First-principles data

Cu$_{2}$Ni$_{9}$Fe (P4/mmm) was studied in r²SCAN, where its magnetization M equals 0.70 μ_B/atom.
IrMnTi (Imma) was studied in PBEsol, where its magnetization M equals 0.00 μ_B/atom.
Measurements on GaCo2Fe (Fm-3m) at ambient pressure find a saturation moment per atom of 1.292 μB. Heusler GaCo$_{2}$Fe (pressure: 4.5 GPa) was studied in LDA, where its magnetization M equals 1.21 μ_B/atom.
Fe5Si (P-62m) (-0.5% biaxial strain in the (0001) plane) was studied in PBEsol, where its magnetization M equals 0.73 μ_B/atom.
PbNiC2O6 (R-3m) (at 7.5 GPa) was studied in PBEsol+U, where its magnetization M equals 0.20 μ_B/atom.
Mn$_{2}$BiF$_{9}$ (P$\bar{3}$m1) was studied in HSE06, where its magnetization M equals 0.67 μ_B/atom.
Within PBEsol, Al$_{3}$Np (Pm$\bar{3}$m) (+1.5% [110] uniaxial strain) (remark: not the ground state) is found to have a magnetization M of 0.97 μ_B/atom.
Within v2-sregTM, CuCoLu$_{2}$O$_{6}$ (R$\bar{3}$) is found to have a magnetization M of 0.20 μ_B/atom.
In experiments on unstrained H4FeO2Cl2 (C2/m), the saturation moment per atom is 0.4722 μB (in a saturating field, 4 K, static-field magnetization). Within B3LYP, rokühnite (H$_{4}$FeO$_{2}$Cl$_{2}$) (+3% [001] uniaxial strain) is found to have a magnetization M of 0.44 μ_B/atom.
Within WC, PtCo$_{2}$ (P$\bar{3}$m1) (biaxial ε$_{∥}$ = +2%, (0001) plane) is found to have a magnetization M of 1.26 μ_B/atom.
Experimentally, Cr3Te4 (C2/m) has a saturation moment per atom of 0.986 μB (monoclinic). monoclinic Cr$_{3}$Te$_{4}$ was studied in r²SCAN, where its magnetization M equals 1.43 μ_B/atom.
Within r²SCAN, V$_{3}$Cd$_{2}$O$_{8}$ (C2/m) is found to have a magnetization M of 0.23 μ_B/atom.
Ni$_{3}$CoSe$_{4}$ (P$\bar{4}$3m) was studied in HSE06 (remark: doubtful), where its magnetization M equals 0.14 μ_B/atom.
CoLiCs$_{2}$F$_{6}$ (P$\bar{3}$m1) was studied in AM05, where its magnetization M equals 0.40 μ_B/atom.
plutonium diselenide (P4/nmm) was studied in HSE06, where its magnetization M equals 1.66 μ_B/atom.
V$_{4}$Co$_{3}$O$_{6}$F$_{6}$ (C2) was studied in r²SCAN, where its magnetization M equals 0.16 μ_B/atom.
Ba2Fe2O5 (P4/mmm) (spins parallel) was studied in r²SCAN, where its magnetization M equals 1.04 μ_B/atom.
Within MGGAC, FeCrNa$_{6}$Si$_{2}$C$_{2}$O$_{14}$ (Pm) (applied [010]–[100] shear of +2.25%) (remark: not the ground state) is found to have a magnetization M of 0.31 μ_B/atom.
VMnInBr$_{6}$ (P312) was studied in r²SCAN, where its magnetization M equals 0.78 μ_B/atom.
CoFeTaTi (F$\bar{4}$3m) (biaxial ε$_{∥}$ = -2%, (001) plane) was studied in mBEEF, where its magnetization M equals 0.47 μ_B/atom.
SnV$_{2}$O$_{6}$ (P$\bar{3}$1m) (spin-polarized, FM) was studied in r²SCAN, where its magnetization M equals 0.22 μ_B/atom.
Co$_{2}$MnB$_{4}$ (Immm) was studied in r²SCAN, where its magnetization M equals 0.31 μ_B/atom.
Within PBEsol, Mn2RuAuSb2 (P-4m2) is found to have a magnetization M of 1.18 μ_B/atom.
VAu2 (Cmcm) (-0.5% biaxial strain in the (001) plane) was studied in HSE06, where its magnetization M equals 0.00 μ_B/atom.
AgPd$_{2}$Cr (P4/mmm) (pressure: 4 GPa) was studied in PBEsol, where its magnetization M equals 0.84 μ_B/atom.
ordered MnS$_{0.5}$Te$_{0.5}$ (Pmc2$_{1}$) (in the unit cell of Mg$_{2}$STe) was studied in HSE06, where its magnetization M equals 2.50 μ_B/atom.
Within TM, W2V2STe7 (P3m1) (+2% biaxial strain in the (0001) plane) is found to have a magnetization M of 0.16 μ_B/atom.
Co$_{9}$CrSc$_{2}$ (P4/mmm) was studied in AM05 (remark: doubtful), where its magnetization M equals 0.58 μ_B/atom.
Pt$_{6}$MnLi$_{5}$ (Immm) was studied in HSE06 (remark: not the ground state), where its magnetization M equals 0.40 μ_B/atom.
Within LDA (VWN), HgEu (Pm$\bar{3}$m) is found to have a magnetization M of 3.49 μ_B/atom.
Within PBEsol, Co$_{9}$B$_{2}$Ge$_{4}$ (I$\bar{4}$2m) (+4.5% [001] uniaxial strain) is found to have a magnetization M of 0.32 μ_B/atom.
Within revTPSS, vanadium dioxide (P2$_{1}$/c) is found to have a magnetization M of 0.33 μ_B/atom.